Simulation summary

Calculations on the (10-10) surface of HfGe4S6 (R3c) with r2SCAN+rVV10 yield a specific surface energy of 0.19 J/m2.
Calculations on AsCa2HgP (Cmc2_1, orthorhombic) (temperature: 800) with PET-MAD corrected by r2SCAN+rVV10 yield a CTE anisotropy Δα (max − min over a, b and c) between 300 K and 800 K, from MD using a DFT-corrected force field of 16.2 ×10⁻⁶ K⁻¹.
With rev-vdW-DF2, we obtain for AlS2 (P-3m1, trigonal) a total magnetic moment per atom of 0.00 μB per atom.
Calculations on the (10-10) facet of Au2Ta (P6/mmm, hexagonal) with r2SCAN+rVV10 yield a specific surface energy of 2.17 J/m2.
Calculations on GeSi2As3 (P63/mcm) with r2SCAN+rVV10 yield an E_f of -0.08 eV atom⁻¹.
With r2SCAN meta-GGA, we obtain for N6Si2V3 (R3m, rhombohedral) (remark: the magnetic order is undecided) a maximum atomic magnetic moment μ_max of 0.15 Bohr magnetons, a saturation magnetic polarisation J_s of 0.06 T, a spin polarization ratio at the Fermi energy (absolute value) of 46 % and a min(E_non-FM) − E_FM of 0.0 meV per magnetic atom.
With HSE06 hybrid DFT, we obtain for Cu7Li2NbTe12V2 (Cmm2, orthorhombic) a calculated smallest direct band-gap energy E_g,dir of 1.01 eV.
Calculations on ScZrH6 (Pm-3) (spin-orbit: if heavy) with linear response in r2SCAN yield an electron-phonon mass enhancement parameter λ of 0.64.
Calculations on Ca4HoAl15 (R-3m) with DFT (PBEsol) yield an atomic volume of 19.1 Å3/atom.
With r2SCAN meta-GGA, we obtain for LaOI (lanthanum oxyiodide) (P4/nmm, tetragonal) a theoretical density of 5.65 g/cm^3, an energy above the convex hull of competing phases of -179 meV atom⁻¹ and an E_coh of 5.75 eV atom⁻¹.
Calculations on SbSiTe3 (R-3) with HSE06 hybrid DFT yield a calculated E_g of 0.92 eV. In the lab, it shows a band gap of 0.6 eV (powder, optical absorption edge).
With r2SCAN+rVV10, we obtain for MnN2Sn (Pna2_1, orthorhombic) an atomic volume of 13.9 Å3/atom.
Calculations on In3AsSe3 (Cm) with HSE06 hybrid DFT yield a min[E_CB2(k) − E_CB1(k)] for k near the CBM (HSE06, up to 5 eV) of 1.03 eV.
With r2SCAN meta-GGA, we obtain for γ-aluminum oxyhydroxide (Cmc2_1, orthorhombic) an optical dielectric constant of 2.73, a lowest optical phonon frequency at Γ of 231 1/cm, a max. Gamma-point phonon frequency (incl. LO/TO splitting) of 3466 1/cm and a mean wavenumber of the polar vibrational modes of 462 1/cm.
With HSE06 hybrid DFT, we obtain for Al2O2Se (Cmc2_1, orthorhombic) a calculated smallest direct band-gap energy E_g,dir of 3.05 eV and a calculated E_g^SOC of 3.00 eV.
With r2SCAN meta-GGA, we obtain for the (110) facet of CuAu-I-type IrMn a specific surface energy of 2.80 J/m2.
Calculations on monoclinic NiP2 (C2/c) with HSE06 hybrid DFT yield a calculated E_g of 1.09 eV. In the lab, it shows an optical gap of 0.73 eV (298 K).
With r2SCAN+rVV10, we obtain for the (110) facet of As2Ga3GeSb (Pmn2_1, orthorhombic) a specific surface energy of 0.89 J/m2.
Calculations on the (111) surface of BeCl2 (I-43m) with r2SCAN meta-GGA (remark: may be polar) yield a specific surface energy of 0.71 J/m2.
With phonons at Γ and the response to a field (r2SCAN+rVV10), we obtain for As2I2SnZn2 (P-4m2, tetragonal) (temperature: 600, bands: hse06, carriers: electrons, doping: 19) a relative permittivity ε_r (static, AMSET input) of 9.5 and an effective polar optical phonon energy of 16 meV.
With r2SCAN+rVV10, we obtain for GaInSe2Te3 (Cm, monoclinic) (temperature: 300) a lattice thermal conductivity along [001] at 300 K obtained by solving the BTE with r2SCAN force constants of 0.92 W/m·K.
Calculations on TiV2C3 (C2/m) with r2SCAN meta-GGA yield an ω_log (r2SCAN) of 32.8 meV, a r2SCAN London penetration depth λ_L in the clean limit of 57 nm, a clean-limit coherence length (r2SCAN) of 34 nm, a r2SCAN superconducting gap anisotropy on the Fermi surface of 55 %, an electron–phonon coupling constant times mean square phonon energy in r2SCAN of 1362 meV² and a thermodynamic critical magnetic field at 0 K of 130 mT.
Calculations on BiSb3Te6 (R-3m, rhombohedral) (temperature: 600, bands: hse06, carriers: holes, doping: 19) with phonons at Γ and the response to a field (r2SCAN+rVV10) yield a relative permittivity ε_r (static, AMSET input) of 129.7 and an effective polar optical phonon energy of 17 meV.
Calculations on the (211) facet of B2Ta2W (P4/mbm, tetragonal) with r2SCAN meta-GGA yield a specific surface energy of 3.59 J/m2.
With r2SCAN meta-GGA, we obtain for La12Rh6Bi (Im-3) a mean interband contribution to Im ε between 800 and 2500 nm of 40.6, a ⟨σ_abs⟩/V over the 700–1350 nm band for a small sphere in H₂O of 4.6 μm² per μm³ and a ⟨σ_abs⟩/V over the 400–700 nm band for a small sphere in H₂O of 16.5 μm² per μm³.
Calculations on NOTi2 (R-3m, rhombohedral) with r2SCAN, harmonic yield a lowest Γ-point optical phonon frequency (r2SCAN, negative if imaginary) of 246 1/cm, a highest Γ-point phonon frequency without LO-TO splitting (r2SCAN) of 664 1/cm, an ω_min at cell-doubling q-points (r2SCAN, negative if imaginary) of 131 1/cm, a phonon ω_min (r2SCAN, negative if imaginary, else 0) of 0 1/cm, a maximum phonon frequency (r2SCAN) of 681 1/cm and a phonon DOS centroid (r2SCAN) of 366 1/cm.
With ensemble Monte Carlo (on r2SCAN's valleys corrected by HSE06), we obtain for K4In3AlP4 (Pm) (bands: hse06, direction: fastest, kelvin: 300, field: 100, length: 50) (remark: with couplings borrowed from higher states) a longitudinal electron mobility (∥ E, Monte Carlo) of 140 cm²/Vs.
Calculations on wurtzite aluminum nitride (temperature: 300, grain: 20) with HSE06 hybrid DFT yield a lattice part of the thermal conductivity parallel to c at 300 K (Boltzmann transport theory, HSE06 hybrid DFT) of 312.06 W/m·K. Experimentally, AlN (P63mc) has a thermal conductivity of 170 W/(m K) (manufacturer's data).
Calculations on As2Cl2Zn (R-3m, rhombohedral) with r2SCAN+D4 yield a theoretical density of 4.00 g/cm^3 and an energy above the convex hull of competing phases of 24 meV atom⁻¹.
Calculations on the (010) surface of CdV4O11 (Cmcm) with r2SCAN meta-GGA yield a specific surface energy of 0.28 J/m2.
Calculations on Fe3Sn (Pm-3m, cubic) with r2SCAN meta-GGA yield an incompressibility of 141 GPa.
Calculations on IrO16Ru7 (Immm, orthorhombic) with r2SCAN+DMFT at 600 K, paramagnetic, with an assumed rate for phonons (remark: with mostly assumed scattering) yield a DMFT resistivity at 600 K of 70 μΩ-cm and a thermoelectric power calculated within DMFT at 600 K of -5 μV/K.